Calculated properties

- orthorhombic CsAgCl2(001) surface, d_slab = 11.6 Å: RPBE+D3(BJ) E_vac − E_CBM 2.50 eV
- SrMnCoAs2 in I-4m2, Fe substituting for Mn, 1 in 5: SevenNet-0 (machine-learned potential) energy of substitution -0.01 eV
- trigonal CrFeTe2(10-10) surface in P-3m1, d_slab = 6.9 Å: DFT-PBE density of states N(E) averaged over approximately EF ± 0.2 eV 0.889 states/eV per atom, spin polarization P close to the Fermi level -50.82 %, highest spin moment of any atom 3.285 μB
- 1T-HfS2 in P-3m1: HSE06@PBE computed VBM–CBM gap 1.75 eV [experiment: band gap 1.96 eV (1T octahedral layered)]
- cubic aluminum nitride(001) surface in Fm-3m, d_slab = 8.1 Å: DFT-PBE E_surf 1.33 J/m^2
- orthorhombic SnHfO4 in Cmmm, Ga_Hf, sublattice concentration 1/4: rev-vdW-DF2 computed width of the largest electronic gap close to EF 2.454 eV, computed energy of the lowest unoccupied state relative to the highest occupied state 0.000 eV
- RuCuAg in I4mm, (100) surface, 6.6 Å film: DFT-PBEsol density of states N(E) averaged over approximately EF ± 0.2 eV 0.762 states/eV per atom
- rhombohedral ordered InP0.2As0.8(11-20) surface in R3m, d_slab = 6.4 Å: DFT-PBE (remark: doubtful: it includes the strain energy of another functional's geometry) E_surf 0.49 J/m^2
- tetragonal HfNbO4 in I41/a: CHGNet 0.3.0 (machine-learned potential) V/N 11.2 Å^3/atom
- SrCuSb in P63/mmc, neutral Cu vacancy, 24-atom cell, from the pure elements: DFT (LDA) (remark: doubtful: it includes the strain energy of another functional's geometry) formation enthalpy 0.30 eV
- indium monotelluride-II(001) surface, d_slab = 15.7 Å: DFT-PBEsol work function Φ 4.58 eV
- orthorhombic ordered MoSe0.5Te1.5 in Pmn21, isolated sheet, 1-layer: DFT-HSE06 (remark: doubtful) valence band maximum below the vacuum level 5.14 eV